Computed values

formula	symmetry	system	functional	remark	result	experiment
triclinic Rb3ReO5	P-1	-	r2SCAN0, of the electrons alone, at long wavelengths	-	birefringence δ 0.108; refractive index (RI) 1.573	-
VBO4	I-4	-	PBEsol	-	E_form -2.39 eV/atom	-
monoclinic Cu2ZnSnTe2Se2	C2	(100)-oriented surface	r2SCAN+rVV10	-	ionization potential 4.85 eV	-
tetragonal Ti3HgCd	I4mm	-	PBEsol	-	rigidity modulus 46 GPa; Young modulus 121 GPa	-
monoclinic CaYCrTcO6	P21	-	r2SCAN+U	-	net magnetic moment μ 0.00 Bohr magnetons per atom	-
rhombohedral LiMo3N4	R3m	-	r2SCAN	-	volume per atom 9.8 Å³ per atom	-
tetragonal NdTh2As4	I-42d	-	r2SCAN	4f moments left out	net magnetic moment μ 0.00 Bohr magnetons per atom	-
trigonal Li2CaMgP2	P3m1	-	SCAN	-	calculated direct gap E_g^dir 2.56 eV	-
CaTiO3	R3c	-	DD-r2SCANH	-	calculated bandgap energy 4.91 eV	CaTiO3 (Pnma): band gap = 3.5 eV (approximate value)
rhombohedral MoO3	R3c	-	r2SCAN+U	-	frequency of the most intense infrared-active mode 687 cm^-1; integrated intensity of the strongest infrared band 4626 km/mol per formula unit; summed intensity of all IR-active modes per unit volume 140.66 km/mol per Å³; relative contribution of the strongest band to the total infrared intensity 61 %; ω_max(Γ) without LO-TO splitting 1022 cm^-1	MoO3 (orthorhombic alpha, Pnma): highest zone-centre phonon = 994 cm⁻¹ (powder, micro-Raman)
trigonal KNaCu6S4	P-3m1	(0001)-oriented surface	r2SCAN+rVV10	-	surface energy per unit area 0.27 J/m^2	-
tetragonal YB4	P4/mbm	-	r2SCAN, from the optical spectrum	-	ω_p,intra 3.37 eV	-
monoclinic Pt2SnO6	Pm	-	HSE06	-	calculated bandgap energy 2.98 eV	-
tetragonal ReOsGaGe2	I4mm	-	r2SCAN+rVV10	-	net magnetic moment μ 0.00 Bohr magnetons per atom	-
hexagonal Lu2AsTe	P63/mmc	-	r2SCAN+rVV10	-	volume per atom 24.7 Å³ per atom	-
pyrite-type CdS2	-	-	r2SCAN	-	rigidity modulus 26.4 GPa; Young modulus 69.9 GPa	-
SrCaSb2S4F2	P21	-	at 0 K, r2SCAN+rVV10	-	largest clamped electro-optic coefficient 30.03 pm/V; maximum n³r (clamped) 726.0 pm/V; clamped (n³r/ε)_max with ε along the field 41.16 pm/V	-
hexagonal AlTe	P63/mmc	temperature: 300, bands: hse06, carriers: electrons, doping: 19	strained cells' stresses (r2SCAN+rVV10)	-	longitudinal (P-wave) modulus fed into AMSET 46 GPa	-
tetragonal In2AlAs3	I-4m2	-	r2SCAN, on the structure from HSEsol, of the electrons alone, at long wavelengths	-	refractive index from the r2SCAN meta-GGA 3.218; r2SCAN birefringence 0.020	-
LiHfS2	Fd-3m	-	r2SCAN, from the optical spectrum	-	ω_p,intra 3.82 eV	-
rhombohedral Ba3La4O9	R3	-	r2SCAN	-	volume per atom 19.8 Å³ per atom	-
orthorhombic SrGe2O5	Pbam	wavelength: 266, thickness: 1000, diameter: 30, bias: 2, gap: HSE06, bands: semilocal	a photodiode's simulation (drift-diffusion, with HSE06's gap and AMSET on r2SCAN's bands)	-	photodiode 3 dB bandwidth 10.20 GHz; quantum efficiency under 266 nm illumination 94 %; efficiency-bandwidth product 9.56 GHz; saturation photocurrent density 2001.2 A/cm²	-
orthorhombic LiRu7N	Amm2	(010)-oriented surface	r2SCAN	-	WF 1.38 eV	-
fluorite-type BiO2	-	-	r2SCAN	-	net magnetic moment μ 0.00 Bohr magnetons per atom	-
orthorhombic Zn2CoO3	Imm2	temperature: 300	r2SCAN	-	τ_4ph⁻¹/τ_tot⁻¹ for heat-carrying modes (r2SCAN-BTE, T = 300 K) 17.0 %; thermal-conductivity-weighted median phonon mean free path at 300 K from r2SCAN BTE calculations 154.7 nm; lattice thermal conductivity enhancement on isotopic purification at 300 K (r2SCAN) 7.1 %	-
2H-SiC	P63mc	-	r2SCAN	-	high-frequency dielectric constant ε_∞ (r2SCAN) 6.57	electronic permittivity = 6.84 (2H, along c)
Lu2HfZrAuTl3	P4mm	-	r2SCAN	-	net magnetic moment μ 0.00 Bohr magnetons per atom	-
orthorhombic Tl2LaAgTe3	Cmcm	-	r2SCAN	-	net magnetic moment μ 0.00 Bohr magnetons per atom	-
Rb4Re2O9	C2/c	-	r2SCAN0	-	net magnetic moment μ 0.00 Bohr magnetons per atom	-
monoclinic Tl2In4GeSe8	P21	-	r2SCAN	-	net magnetic moment μ 0.00 Bohr magnetons per atom	-
Y2Zr2O7	Fd-3m	-	r2SCAN with the gap of HSE06, with independent particles	-	max. principal optical refractive index extrapolated to zero photon energy 2.01; oscillator energy in the single-oscillator model of refractive index dispersion 9.9 eV	-
orthorhombic CsFe4Te4	Cmmm	-	r2SCAN	metallic, and in good metals electrons carry most of the heat	Debye velocity v_D 1.59 km s⁻¹; highest acoustic velocity v_max over all propagation directions 3.06 km s⁻¹; minimum sound velocity over all directions 0.99 km s⁻¹; polycrystalline specific acoustic impedance ρv_L 12.8 MRayl; minimum lattice thermal conductivity at 300 K (Cahill model) 0.30 W m-1 K-1	-